How well do first-principles methods describe As2SO6 (P21212)?

Volume
- calculated, r2SCAN+rVV10: 13.95 Å³/atom
- calculated, r2SCAN+D4: 14.11 Å³/atom
- calculated, HSE06+D3: 14.03 Å³/atom
- lab: 14.12 Å³/atom (diffraction)
- lab: 14.31 Å³/atom (diffraction)